First-principles data

GAM gives InBiTe2 [R-3m] an elastic modulus C44 of 15.94 GPa, a Poisson's ratio (Voigt–Reuss–Hill average) of 0.232, a longitudinal wave speed cL in a polycrystal of 2.586 km s⁻¹, a vt (polycrystal) of 1.527 km s⁻¹ and a ΘD (elastic) of 148.5 K.
HSE06 predicts that delta-Al3Ni2 ([11-20] axis strained uniaxially by -2%) (remark: without LO-TO splitting) has a highest optical phonon frequency at Γ of 383 1/cm.
BLYP predicts that MgAl2Se4 [Cccm] has a ΔEf of -1.0 eV atom⁻¹.
optB88-vdW gives Ti5Al2 [C2/m] (at 12 GPa) a DOS within ~0.2 eV of EF of 1.003 states/eV per atom.
PBEsol gives CdTl2SiSe4 [I-42m] an orientationally averaged effective hole mass (harmonic average) of 0.572 mₑ, a GH of 12.07 GPa, a Hill-averaged Young's modulus of 32.04 GPa, an elastic modulus C11 of 45.50 GPa and an elastic modulus C12 of 20.93 GPa.
PBEsol predicts that Rb3AgTe [P63/m] has a K0 of 14 GPa.
rVV10 gives ordered CuSn0.5Si0.5O3 [Pmm2] (with the lattice vectors of Cu2SnGeO6) a magnetic moment of 0.2 μB/atom.
HSE06 gives KRbTe [F-43m] a density of 2.836 g/cm^3, a mean nearest-neighbor separation of 3.633 Å, a cell length a of 8.390 Å and an average distance from the K site to its 4 nearest neighbors of 3.633 Å.
r2SCAN gives Ba2CrNbS4O2 [I4/mmm] (remark: not the ground state) a ΔEf of -2.0 eV atom⁻¹.
r²SCAN+rVV10 predicts that GeAs2Te4 [R-3m] (+2.4% biaxial strain parallel to (0001)) (remark: without LO-TO splitting) has a highest optical phonon frequency at Γ of 189 1/cm.
PBEsol predicts that InAl2NP2 [Imm2] (at 2 GPa) (remark: without LO-TO splitting) has a highest optical phonon frequency at Γ of 725 1/cm.
PET-OMAD-S+D3(BJ) (machine-learned potential) predicts that AlGaN2 [R3m] (-1.6% biaxial strain in the (0001) plane) has a cell volume per atom of 10 Å³ per atom.
In the lab, YVO4 (I41/a) shows a = 5.04, c = 11.24 Å (powder, X-ray diffraction). In the lab, YVO4 (I41/amd) shows a density of 4.22 g/cm³ (298 K). r2SCAN predicts that scheelite-type YVO4 has a cell length a of 5.028 Å, a c-axis lattice parameter of 11.20 Å, a density of 4.781 g/cm^3, a mean nearest-neighbor separation of 1.827 Å, a distance from vanadium to the closest atom in its first coordination shell of 1.722 Å and a maximum distance from V to its first-shell neighbors of 1.722 Å.
r2SCAN gives ordered Na2Se0.5S0.5 [P4/mmm] a cell volume per atom of 24 Å³ per atom.
rev-vdW-DF2 predicts that Hf3Se2S3Te [P1] has an E_mix (ref. Hf3Se5Te and Hf3S5Te, both R3) of -0.348 meV atom⁻¹.
LDA predicts that TaIrPtNi [I-4m2] (remark: doubtful: it includes the strain energy of another functional's geometry) has a ΔEf of -0.6 eV atom⁻¹.
PBEsol predicts that B5Bi2As2Sb [R3m] (-1% biaxial strain parallel to (0001)) (remark: without LO-TO splitting) has a highest optical phonon frequency at Γ of 674 1/cm.
r2SCAN gives MgRuIrGa [F-43m] a calculated VBM–CBM gap of 0.0 eV.
r2SCAN predicts that Ge2Si [P-3m1] (-0.75% biaxial strain parallel to (0001)) has a calculated VBM–CBM gap of 0.6 eV.
r2SCAN gives Ba2EuCaMg2 [I4/mmm] (remark: not the ground state) a magnetic moment of 1.3 μB/atom.
PBEsol gives Na2HgCl2Br2 [C2] a ΔEf of -1.2 eV atom⁻¹.
r²SCAN+D4 predicts that Sr3AlPO3 [P63/mmc] has a ΔEf of -2.5 eV atom⁻¹.
LDA predicts that AgGaCl3Br [P1] (remark: doubtful: it includes the strain energy of another functional's geometry) has a ΔEf of -1.0 eV atom⁻¹.
PBEsol gives ZrIn3 [I4/mmm] (+1.2% biaxial strain parallel to (001)) a cell volume per atom of 22 Å³ per atom.
PBEsol predicts that LaY2Si6 [R-3m] has a cell length a of 7.075 Å, a c-axis lattice parameter of 12.10 Å, a density of 4.608 g/cm^3 and a mean nearest-neighbor separation of 2.597 Å.
PET-OMat-S (machine-learned potential) predicts that ordered ZrTa0.5Nb0.5Ge [Immm] ((001) in-plane biaxial strain of +3%, no out-of-plane cell relaxation) has a lowest ω_opt(Γ) (< 0 if imaginary) of 98.07 1/cm.
PBEsol predicts that Rb3ClBr2 [P-3m1] (at 0.5 gigapascals) has a lowest ω_opt(Γ) (< 0 if imaginary) of 50.75 1/cm, a mean electronic dielectric constant ε∞ of 2.570, a n_avg (long-wavelength limit, mean over directions) of 1.603 and an optical birefringence (extraordinary minus ordinary) of -0.001.
TASK gives Pb3Zn2SeSTe3 [Cm] an orientationally averaged effective hole mass (harmonic average) of 0.584 mₑ.
PET-OMat-S (machine-learned potential) gives Mg2Zn5S7 [R3m] a K0 of 65 GPa.
LDA gives Zr2Zn2GaSn [P-6m2] a DOS within ~0.2 eV of EF of 0.313 states/eV per atom.
PBEsol predicts that In4Al3P2Sb5 [R3m] has a lowest ω_opt(Γ) (< 0 if imaginary) of 22.93 1/cm.
HSE06 predicts that In3AlNSb3 [Amm2] (+1.5% shear strain between [010] and [001]) has a calculated VBM–CBM gap of 0.0 eV.